Task: estimate the r2SCAN+rVV10 result for MgInF5 [C2/c].
Answer: formation energy -3.14 eV atom⁻¹

Q: What does r2SCAN meta-GGA give for Sr3OTe2 [C2/c]?
A: The formation energy is -2.31 eV atom⁻¹.

Q: What does r2SCAN+rVV10 give for TmNiI [P-3m1]?
A: The formation energy is -0.96 eV atom⁻¹.

Task: estimate the r2SCAN meta-GGA result for Y5Ni2As [I4/mcm].
Answer: formation energy -0.59 eV atom⁻¹

Task: estimate the r2SCAN meta-GGA result for ZrMn6Ga2Sn4 [P6/mmm].
Answer: formation energy -0.19 eV atom⁻¹

Q: What does optB86b-vdW give for Nd2BC [C2/m]?
A: The formation energy is -0.34 eV atom⁻¹.

Task: estimate the r2SCAN+rVV10 result for AgCuI2 [I-42d].
Answer: formation energy -0.20 eV atom⁻¹

Task: estimate the r2SCAN meta-GGA result for Ba(BF4)F [Pmn21].
Answer: formation energy -3.65 eV atom⁻¹

Q: What does r2SCAN meta-GGA give for LiRhAl2 [Fm-3m]?
A: The formation energy is -0.74 eV atom⁻¹.

Task: estimate the r2SCAN+rVV10 result for CuNbTe2 [P21/m].
Answer: formation energy -0.41 eV atom⁻¹

Q: What does revTPSS give for ZrCo2Si2 [I4/mmm]?
A: The formation energy is -0.89 eV atom⁻¹.

Task: estimate the r2SCAN meta-GGA result for monoclinic dicopper tin trisulfide.
Answer: formation energy -0.42 eV atom⁻¹
When it is measured, the formation enthalpy is -263.8 kJ/mol (powder, measured enthalpy of 2CuS + SnS reaction).

Task: estimate the r2SCAN meta-GGA result for AlTiNbO6 [Pc].
Answer: formation energy -3.15 eV atom⁻¹

Q: What does r2SCAN meta-GGA give for LiAsTeO6 [R3]?
A: The formation energy is -1.26 eV atom⁻¹.

Q: What does r2SCAN meta-GGA give for Sc3Ir4Zn [Im-3m]?
A: The formation energy is -0.91 eV atom⁻¹.

Q: What does r2SCAN meta-GGA give for LiCdPS4 [I-4]?
A: The formation energy is -0.75 eV atom⁻¹.

Task: estimate the r2SCAN meta-GGA result for TbFe4Al8 [I4/mmm].
Answer: formation energy -0.38 eV atom⁻¹

Q: What does r2SCAN+rVV10 give for BiInSe3 [P21/m]?
A: The formation energy is -0.55 eV atom⁻¹.

Q: What does r2SCAN meta-GGA give for alpha-BaZn2As2 [Pnma]?
A: The formation energy is -0.84 eV atom⁻¹.

Q: What does r2SCAN+rVV10 give for t-tellurium?
A: The formation energy is 0.00 eV atom⁻¹.
In the lab, Te (amorphous) shows a formation enthalpy of 2.7 kcal/mol, or 0.117 eV/atom (298 K, amorphous precipitate).

Q: What does r2SCAN meta-GGA give for Rh6CuGa5 [Cmmm]?
A: The formation energy is -0.67 eV atom⁻¹.

Task: estimate the r2SCAN meta-GGA result for Ir2GaB2 [Cmmm] (no spin).
Answer: formation energy 0.10 eV atom⁻¹

Task: estimate the r2SCAN meta-GGA result for DyFe6Ga6 [Immm].
Answer: formation energy -0.28 eV atom⁻¹

Task: estimate the r2SCAN meta-GGA result for MnFeCo2 [P4/mmm].
Answer: formation energy -0.20 eV atom⁻¹